BiF3 (bismuth fluoride) [Cmcm, orthorhombic], (110) facet, 13.7 Å thick film
functional: DFT (PBEsol)
calculated band gap: 4.67 eV

Rh3ScY2 [Cmmm, orthorhombic]
functional: HISS
calculated band gap: 0.00 eV

As2NNi2Sr2(010) [C2/m, monoclinic], 9.9 Å thick film
functional: HSEsol
calculated band gap: 0.00 eV

La2ScTiO6 [P21/c], (010) surface, 11.3 Å film
functional: DFT (PBEsol)
calculated band gap: 0.00 eV

Sc2Ag3 [I4/mmm], (110) surface, 7.4 Å film
functional: HSE06 hybrid DFT
calculated band gap: 0.00 eV

T-YTaO4 [I41/a]
functional: MN12-SX
calculated band gap: 6.25 eV
observed: YTaO4 (phase not stated): optical gap = 5.1 eV (absorbance spectrum)

HfFeNiSi2 [I-4m2]
functional: HSE06 hybrid DFT
calculated band gap: 0.00 eV

Ni4Pd, (110)-oriented slab, approximately 9 Å thick, {100} in cubic notation, with gold replacing the outermost palladium
functional: r2SCAN meta-GGA
calculated band gap: 0.00 eV

FeTaTi2 [Ama2, orthorhombic]
functional: DFT (PBEsol)
calculated band gap: 0.00 eV

Ti2As [Pnma], (001) surface, 4.1 Å film
functional: HSE06 hybrid DFT
calculated band gap: 0.00 eV

TaNb11, (001) film, about 15 Å thick
functional: HSEsol
calculated band gap: 0.00 eV

NbTi2Zn(100) [I4/mmm, tetragonal], 3.9 Å thick film
functional: DFT (PBEsol)
calculated band gap: 0.00 eV

ordered Hf0.5Zr1.5Au(110) [P4mm, tetragonal], 4.6 Å thick film
functional: DFT-LDA
calculated band gap: 0.00 eV

NiPt2Si3Ti3(11-20) [P3m1, trigonal], 4.1 Å thick film
functional: HSE06 hybrid DFT
calculated band gap: 0.37 eV

PdSn [Pnma], (110) surface, 9.9 Å film
functional: HSE06 hybrid DFT
calculated band gap: 0.00 eV
observed: bulk PdSn (B31, Pnma): band gap = 0 eV (a metal, no gap)

IrRh8RuV2 [C2/m, monoclinic]
functional: WC
calculated band gap: 0.00 eV

AgF2Ni(11-20) [R-3m, rhombohedral], 7.3 Å thick film
functional: HSE06 hybrid DFT
calculated band gap: 0.00 eV

NpO2 (neptunium(IV) oxide) [Fm-3m, cubic], (110) facet, 3.8 Å thick film
functional: DFT (PBEsol)
remark: doubtful
calculated band gap: 0.00 eV
observed: NpO2 (Fm-3m): band gap = 2.85 eV (film, 295 K, optical absorption)

Cl3Li2Tl, (010)-oriented slab, approximately 8 Å thick, indexed in the ordered unit cell, with Rb on the outermost Tl sites
functional: HSE06 hybrid DFT
calculated band gap: 5.22 eV

La2S3 (lanthanum(III) sulfide) [R-3c, rhombohedral]
functional: HSE06 hybrid DFT
calculated band gap: 3.63 eV
observed: La2S3 (phase not stated): band gap = 2.8 eV

Mo2NbSSe5 [Cm, monoclinic]
functional: rVV10
calculated band gap: 0.00 eV

Mo6W(001) [I4/mmm, tetragonal], 11.0 Å thick film
functional: HSE06 hybrid DFT
calculated band gap: 0.00 eV

Nb8V2Mo, (100) film, about 8 Å thick (on the ordered crystal's own axes), with Ti for the outermost V
functional: DFT (PBEsol)
calculated band gap: 0.00 eV

PbS2Sn(010) [C2/m, monoclinic], 16.4 Å thick film
functional: HISS+SOC
remark: doubtful: the cells may differ in a second way, such as a distortion that only some of them made, so their differences needn't come from the stated change
calculated band gap: 1.12 eV
observed: bulk PbS2Sn (Pnma): optical gap = 1.05 eV

ordered In0.6Ga0.4As [C2, monoclinic]
functional: HSE06 hybrid DFT
calculated band gap: 0.68 eV

PdV5(100) [C2/m, monoclinic], 17.7 Å thick film
functional: HSE06 hybrid DFT
calculated band gap: 0.00 eV

Ge2Ni2Sm(100) [I4/mmm, tetragonal], 4.1 Å thick film
functional: HSE06 hybrid DFT
calculated band gap: 0.00 eV

O3S5Sc4Sr2 [Amm2, orthorhombic]
functional: HSE06 hybrid DFT
calculated band gap: 2.18 eV

NbRu5Ta2Ti2(110) [P4/mmm, tetragonal], 8.6 Å thick film
functional: HSE06 hybrid DFT
calculated band gap: 0.00 eV

KNa2Sb(110) [Fm-3m, cubic], 5.4 Å thick film
functional: DFT (PBEsol)
calculated band gap: 0.41 eV
observed: KNa2Sb (cubic, Fm-3m): band gap = 1.0 eV (p-type photocathode)

Ag4PdSn(010) [C2/m, monoclinic], 8.5 Å thick film
functional: HSE06 hybrid DFT
calculated band gap: 0.00 eV

CoLaP2Pd, (110)-oriented slab, film thickness ca. 8 Å, Miller indices {100} referred to the underlying tetragonal lattice
functional: HISS
calculated band gap: 0.00 eV